Calculated properties

PBE predicts that the AlAsInSb(11-20) surface (P3m1) (8.6 Å slab) has an ionization potential (IP) of 5.04 eV.
PBEsol gives the In2SSe(100) surface (Pmn21) (6.1 Å slab) an ionization potential (IP) of 5.42 eV.
HSE06@PBE predicts that the O2Sn(0001) surface (P3121) (6.3 Å slab) has an ionization potential (IP) of 9.11 eV. Experimentally, O2Sn (P42/mnm) has an ionisation energy of 7.9 eV.
PBEsol gives the AlAsGaP(010) surface (Pmc21) (6.8 Å slab) an ionization potential (IP) of 5.17 eV.
r²SCAN gives a sheet of tungstenite (S2W) (P63/mmc) (number of layers: 3) an ionization potential (IP) of 5.40 eV. When S2W (R3m) is measured, the ionisation energy is 5.74 eV (film, 1 layer).
HSE06@PBE predicts that a sheet of S3SeW2 (Pm) (number of layers: 2) (remark: doubtful) has an ionization potential (IP) of 4.96 eV.
HSE06 predicts that the antifluorite Mg2Si(110) surface (6.7 Å slab) has an ionization potential (IP) of 4.26 eV.
PBE+D3(BJ) gives a sheet of CdH2O2 an ionization potential (IP) of 4.31 eV.
PBEsol+U predicts that the Li2O3Ti(010) surface (Immm) (3.9 Å slab) has an ionization potential (IP) of 6.03 eV.
LDA gives the BiSb(11-20) surface (R3m) (6.6 Å slab) an ionization potential (IP) of 4.69 eV.
rSCAN gives the GaInS3(010) surface (Cc) (13.3 Å slab) an ionization potential (IP) of 6.27 eV.
rev-vdW-DF2 gives a sheet of Ga2SeTe (R3m) (number of layers: 3) (remark: doubtful) an ionization potential (IP) of 4.66 eV.
PBEsol predicts that the BaCd2Sb2(10-11) surface (P-3m1) (3.7 Å slab) has an ionization potential (IP) of 4.06 eV.
PBEsol gives the AsNbPTa(010) surface (Imm2) (3.4 Å slab) an ionization potential (IP) of 4.92 eV.
PBEsol gives a sheet of GeP3Si2 an ionization potential (IP) of 5.81 eV.
r2SCAN+rVV10 gives a sheet of CdCl2 (P-4m2) (number of layers: 3) an ionization potential (IP) of 8.17 eV.
PBE gives the BaO3Sr2(10-10) surface (P-3m1) (12.8 Å slab) an ionization potential (IP) of 2.48 eV.
PBE predicts that the AsIn5P3Sb(11-20) surface (R3m) (6.5 Å slab) has an ionization potential (IP) of 5.02 eV.
HSE06 gives a sheet of PbSSeSn an ionization potential (IP) of 4.50 eV.
r2SCAN+rVV10 gives a sheet of GeS2Sn (Pmc21) (number of layers: 4) (remark: doubtful) an ionization potential (IP) of 5.19 eV.
r2SCAN+D3(BJ) gives a sheet of SrBiS2F (P4/nmm) (1 layer) an ionization potential (IP) of 5.27 eV.
PBE+D3(BJ) predicts that a sheet of H2Mg4O5 (P-3m1) (number of layers: 2) has an ionization potential (IP) of 3.63 eV.
HSE06@PBE gives a sheet of Se5Ta2 (Pmmn) (number of layers: 2) an ionization potential (IP) of 6.50 eV.
HSE06@PBE predicts that the (001) surface of LiAlO2 (P41212) (6.3 Å film) has an ionization potential (IP) of 7.69 eV.
PBEsol predicts that the CuPt-ordered AlAs2Ga(11-20) surface (R3m) (6.0 Å slab) has an ionization potential (IP) of 5.21 eV.
RPBE gives the CSi(010) surface (Cm) (5.8 Å slab) an ionization potential (IP) of 4.60 eV. In the lab, CSi (cubic, F-43m) shows an ionisation energy of 7 eV (photoemission threshold).
r²SCAN gives the (10-11) surface of CaZn2Sb2 (P-3m1) (6.9 Å film) an ionization potential (IP) of 4.45 eV.
optB86b-vdW predicts that a sheet of BN (P-6m2) (3 layers) has an ionization potential (IP) of 5.91 eV.
PBEsol predicts that the O5Ta2(010) surface (Pmmn) (13.0 Å slab) has an ionization potential (IP) of 5.64 eV.
PBE predicts that the AsGa2Sb(11-20) surface (R3m) (10.4 Å slab) has an ionization potential (IP) of 4.64 eV.
PBE gives the rhombohedral Al4C3(11-20) surface (8.4 Å slab) an ionization potential (IP) of 4.75 eV.
PBE predicts that the AlN(001) surface (Fm-3m) (22.2 Å slab) has an ionization potential (IP) of 4.65 eV. Measurements on AlN (P63mc) find an ionisation energy of 9.5 eV (air-exposed epitaxial film, unchanged after sputter and anneal, synchrotron ARUPS).